1. MgCo7O8 [P3m1, No. 156], +1.5% uniaxial strain along [0001]: rigid-ion Morse (force field) (remark: not the ground state) atomic volume 12.0 Å3/atom
2. Li6CuZn [P-6m2, No. 187]: optB88-vdW (remark: doubtful: the cell may not be fully relaxed) atomic volume 16.0 Å3/atom
3. Co2Al5 [P63/mmc], +1.5% biaxial strain in the (0001) plane: DFT-PBEsol atomic volume 13.8 Å3/atom [expt.: unstrained Co2Al5 (P63/mmc): volume = 13.67 Å³/atom (diffraction)]
4. SnMgO2 [P21/m]: PBE+D3(BJ) atomic volume 15.8 Å3/atom
5. PtBi2 [I4/mmm, No. 139], +2% biaxial strain in the (001) plane: r²SCAN+rVV10 atomic volume 25.3 Å3/atom [expt.: unstrained PtBi2 (Pa-3): volume = 25.09 Å³/atom (diffraction)]
6. FeMnNi2 [F-43m, No. 216]: DFT-PBEsol (remark: not the ground state) atomic volume 11.1 Å3/atom
7. cubic Sc2O3: DFT-PBE atomic volume 12.1 Å3/atom [expt.: volume = 11.92 Å³/atom (diffraction)]
8. MgCo6Si4Ge2 [P3m1, No. 156], -1% biaxial strain in the (0001) plane: SevenNet-l3i5 (machine-learned potential) atomic volume 12.2 Å3/atom
9. SnGe [R3m, No. 160], +1% biaxial strain in the (0001) plane: PET-MAD-S 1.6 (machine-learned potential) atomic volume 29.6 Å3/atom
10. hexagonal H2CdO2, -0.8% biaxial strain in the (0001) plane: DFT (LDA) atomic volume 8.8 Å3/atom [expt.: unstrained H2CdO2 (Cm): volume = 9.85 Å³/atom (diffraction)]
11. cubic CsPbCl3 [Pm-3m]: DFT-PBEsol atomic volume 35.5 Å3/atom [expt.: volume = 35.22 Å³/atom (diffraction)]
12. RbLiO [P63/mmc, No. 194]: MACE-MPA-0 (machine-learned potential) atomic volume 15.9 Å3/atom [expt.: RbLiO (Pnma): volume = 17.11 Å³/atom (diffraction)]
13. MgNiO2 [R-3m, No. 166], -2.4% biaxial strain in the (0001) plane: MACE-MPA-0 (machine-learned potential) atomic volume 9.4 Å3/atom
14. Li3SbS4 [I-43m, No. 217]: PET-MAD-S 1.6 (machine-learned potential) atomic volume 19.8 Å3/atom
15. B1 CdS: AM05 atomic volume 19.9 Å3/atom [expt.: CdS (F-43m): volume = 24.81 Å³/atom (diffraction)]
16. Ni4AgCuSn2 [R-3m], -1.5% biaxial strain in the (10-10) plane: MACE-MPA-0 (machine-learned potential) atomic volume 13.9 Å3/atom
17. Pb3ZrTi2O9 [Cmm2, No. 35]: MACE-MPA-0 (machine-learned potential) atomic volume 14.8 Å3/atom
18. MnP-type IrSi: DFT-PBE atomic volume 14.4 Å3/atom [expt.: volume = 13.99 Å³/atom (diffraction)]
19. γ′-NbCo3: DFT-PBEsol atomic volume 11.5 Å3/atom
20. Cd2SSe [R-3m]: DFT-PBEsol atomic volume 21.1 Å3/atom
21. MnGa4 [Im-3m, No. 229], -1% uniaxial strain along [110]: CHGNet 0.3.0 (machine-learned potential) atomic volume 17.8 Å3/atom
22. IrCo2Pt [C2/m, No. 12], +1% biaxial strain in the (001) plane: DFT-PBEsol atomic volume 13.0 Å3/atom
23. Ge3Sn3N8 [Pm, No. 6]: optB88-vdW atomic volume 15.0 Å3/atom
24. NbVO5 [Pmn21, No. 31], -2% uniaxial strain along [010]: PET-OMat-S (machine-learned potential) atomic volume 13.6 Å3/atom